Calculated properties

We ran GFN1-xTB (tight binding) on hexagonal close-packed Ru and found that its isotropic shear modulus μ (Hill approximation) is 146.8 GPa, its VRH Young's modulus is 359.3 GPa, its E − E_fcc is -24.56 meV/atom, its Poisson's ratio (Voigt–Reuss–Hill average) is 0.224, its longitudinal wave speed cL in a polycrystal is 5.878 km s⁻¹ and its transverse sound velocity vt of the polycrystalline aggregate is 3.506 km s⁻¹. As measured, it has a shear modulus of 172.6 GPa, a Young's modulus of 431.49 GPa (hcp), a Poisson's ratio of 0.25 (hcp, 298 K, annealed), a longitudinal speed of sound of 6530 m/s (hcp, 293 K) and a transverse speed of sound of 3668 m/s (polycrystal, 293 K). We ran SCAN+rVV10 on HfTi4C4P [I4/mmm, tetragonal] and found that its near-Fermi-level density of states (DOS, window half-width ≈ 0.2 eV) is 0.224 states/eV per atom. When MgPb4SSe4 [I4/m, tetragonal] (under 1.5 GPa) is calculated with HSE, the mean atomic volume is 26.5 A^3/atom. When LaInS2 [R-3m, rhombohedral] (under 1 GPa) is calculated with HSE, the calculated lowest direct bandgap is 2.607 eV and the harmonic mean of the directional hole effective masses is 0.335 m0. We ran SOGGA on BaIrSn [P4/nmm, tetragonal] and found that its near-Fermi-level density of states (DOS, window half-width ≈ 0.2 eV) is 0.668 states/eV per atom. When Ru3ZnSi2 [P4/mmm, tetragonal] (under 9 GPa) is calculated with LDA, the near-Fermi-level density of states (DOS, window half-width ≈ 0.2 eV) is 0.610 states/eV per atom. We ran GGA-PBEsol on NiGe2 [C2/m, monoclinic] and found that its near-Fermi-level density of states (DOS, window half-width ≈ 0.2 eV) is 0.337 states/eV per atom. When Rh5NiCu4 [P3m1, trigonal] is calculated with SevenNet-0 (machine-learned potential), the lowest optical phonon frequency at Γ (imaginary shown as negative) is 31.65 cm⁻¹. We ran GGA-PBEsol on Ge3ZnS4 [R-3m, rhombohedral] and found that its enthalpy of formation is -0.34 eV/atom. When Sn4Si9C [Cm, monoclinic] (+0.8% [001] uniaxial strain) is calculated with PET-MAD-S 1.6 (machine-learned potential), the mean atomic volume is 21.8 A^3/atom. We ran PBEsol+SOC on Fe7Co2Al3 [Immm] (Immm order with 67% unlike pairs) and found that its calculated electronic band gap is 0.00 eV. We ran MACE-MPA-0 (machine-learned potential) on Sc3TiN2 [P63/mmc, hexagonal] (under 6 GPa) and found that its mean atomic volume is 14.4 A^3/atom. We ran GGA-PBEsol on KLaS2 [R-3m] and found that its Debye characteristic temperature from elastic data is 280.7 K. When Sc3HfCd4 [P4/mmm, tetragonal] (at the lattice parameters of Sc3HfZn4) is calculated with r²SCAN, the elastic modulus C44 is 103.2 GPa and the Poisson's ratio (Voigt–Reuss–Hill average) is 0.354. We ran MS-PBEl on Ba2Fe2O5 [P4/mmm, tetragonal] (ferromagnetic alignment) and found that its largest atomic spin magnetic moment is 3.513 μB. Experimentally, BaFeO2.5 (monoclinic vacancy-ordered perovskite, P21/c) has an ordered moment of 3.8 μB (for Fe, 300 K, neutron powder diffraction). We ran GGA-PBEsol on Nb2AlC MAX phase [P63/mmc, hexagonal] and found that its mean atomic volume is 14.3 A^3/atom. When Fe2Pt2PdNi2 [C2/m, monoclinic] is calculated with PBEsol+DMFT, the maximum dynamically screened moment of a d shell in the paramagnetic state is 2.571 μB and the maximum instantaneous local moment of a d shell is 2.802 μB. We ran SOGGA on CoPt7 [I4/mmm, tetragonal] ((001)-plane biaxial strain: +1.6%, cell clamped out of plane) and found that its near-Fermi-level density of states (DOS, window half-width ≈ 0.2 eV) is 1.411 states/eV per atom, its degree of spin polarisation around EF is -24.16 %, its largest atomic spin magnetic moment is 2.075 μB, its energy relative to the unstrained structure is 13.85 meV/atom and its average in-plane stress (tensile positive) is 9.258 GPa. We ran SevenNet-l3i5 (machine-learned potential) on double perovskite Ba2NiWO6 and found that its mean atomic volume is 13.8 A^3/atom. When it is measured, the volume is 13.12 Å³/atom (diffraction). When Mg3HgZn2S6 [P1, triclinic] (P1 chemical order, 47% hetero-pairs) is calculated with GGA-PBEsol, the mean atomic volume is 21.8 A^3/atom. When C5H8Te3 [C2/c, monoclinic] (under 4 GPa) is calculated with r2SCAN+D3(BJ), the electron band mass is 0.45 m0. When rock-salt BaO is calculated with HSE, the calculated electronic band gap is 3.33 eV. Experimentally, it has a band gap of 3.95 eV. We ran MACE-MPA-0 (machine-learned potential) on Co3Zn [Imm2, orthorhombic] and found that its B0 is 173 GPa. When Ru2PtNiAl4 [P4mm] is calculated with GGA-PBEsol, the enthalpy of formation is -0.76 eV/atom.